InCu5 (P-62m, No. 189), (10-10)-oriented surface, slab thickness = 15.9 Å / DFT (PBEsol) / WF 4.53 eV
RuOsTa6 (P4/mmm, No. 123) / LAK / cell volume per atom 17.6 Å³ per atom
SnAgYTe3 (P21/m, No. 11), (001)-oriented surface, slab thickness = 9.4 Å / DFT (PBEsol) / IP 5.08 eV
Pt2MnZr (I4/mmm, No. 139), (100)-oriented surface, slab thickness = 6.0 Å / r2SCAN meta-GGA / net spin moment 1.09 μB/atom
AlIn2PSb2 (Pm, No. 6) / r2SCAN meta-GGA / median photon energy of the optical transitions 3.672 eV
Cs2PbF2Cl2 (I4/mmm), (100) surface, 7.3 Å film / HSE06 hybrid DFT / mean nearest-neighbour distance 2.795 Å / film thickness (nucleus to nucleus) 4.826 Å / separation of the closest pair of atoms 2.320 Å
AgYTe2O8 (I-4, No. 82) / r2SCAN meta-GGA / unit cell dimension a 5.269 Å / c 11.38 Å
AuBa2O2F (R-3m, No. 166) / GW (G0W0 from r²SCAN) / theoretical energy gap 3.75 eV
TiZr5N6 (P-3m1, No. 164), neutral titanium-on-zirconium antisite defect (TiZr) (site 1 of 3), 36-atom supercell, referenced to the pure elements / PET-OMAD-S (machine-learned potential) / formation enthalpy 0.32 eV
CdLi2SiS4 (I-4, No. 82), (100)-oriented surface, slab thickness = 8.4 Å / HSE06 hybrid DFT / theoretical energy gap 3.56 eV; vs experiment: bulk CdLi2SiS4 (Pmn21): band gap 3.76 eV
AlPt3Fe2 (Cmmm, No. 65), (010)-oriented surface, slab thickness = 17.5 Å / HISS / net spin moment 1.20 μB/atom
GaAuAg2F6 (C2/m, No. 12), (010)-oriented surface, slab thickness = 17.1 Å / DFT (PBEsol) / surface energy 0.24 J/m^2